DFT results

Calculations on triclinic HfGe3O8 [P-1] (P-1 ordered phase, 46% dissimilar pairs) with PBEsol yield a computed band gap of 2.4 eV.
With rev-vdW-DF2, we obtain for monoclinic LiYI4 [P2/m] a computed band gap of 2.0 eV.
Calculations on orthorhombic Co3Cu3Al2 [Amm2] ((001) plane strained biaxially by +1.5%) with PBEsol yield a computed band gap of 0.0 eV.
Calculations on YScO4 [Cm] (-1% biaxial strain in the (001) plane) with AM05 yield a computed band gap of 3.5 eV.
With PBEsol, we obtain for orthorhombic W2Nb3Ni [Pmmm] (cell parameters taken from W2Mo3Ni) a computed band gap of 0.0 eV.
When unstrained P (black phosphorus, Cmce) is measured, the band gap is 0.3 eV (direct). With HSE06+D3(BJ), we obtain for A7 P ((0001) plane strained biaxially by -1%) a computed band gap of 0.0 eV.
Calculations on a two-dimensional crystal of WMoS3Se (uniaxially strained in-plane by +2%, normal to a shortest lattice vector) with evGW0@r2SCAN yield a computed band gap of 2.6 eV.
Calculations on tetragonal CdBeZn2S4 [I-42m] with r2SCAN yield a computed band gap of 2.9 eV.
Calculations on Zn2BiSbO6 [R-3] with GW (G0W0@r2SCAN) yield a computed band gap of 3.6 eV.
With HSE06, we obtain for monoclinic La2Ni4Sb2CN [C2/m] (uniaxial strain ∥ [010]: -1.5%) a computed band gap of 0.0 eV.
With HSE06, we obtain for orthorhombic V3FeN [Cmcm] a computed band gap of 0.0 eV.
As measured, TiS2 (P-3m1) has a band gap of 0.3 eV (give or take 0.1, an indirect gap, at an unstated temperature, by angle-resolved photoemission, on a nearly stoichiometric sample). Calculations on hexagonal TiS2 [P63/mmc] with rSCAN yield a computed band gap of 0.0 eV.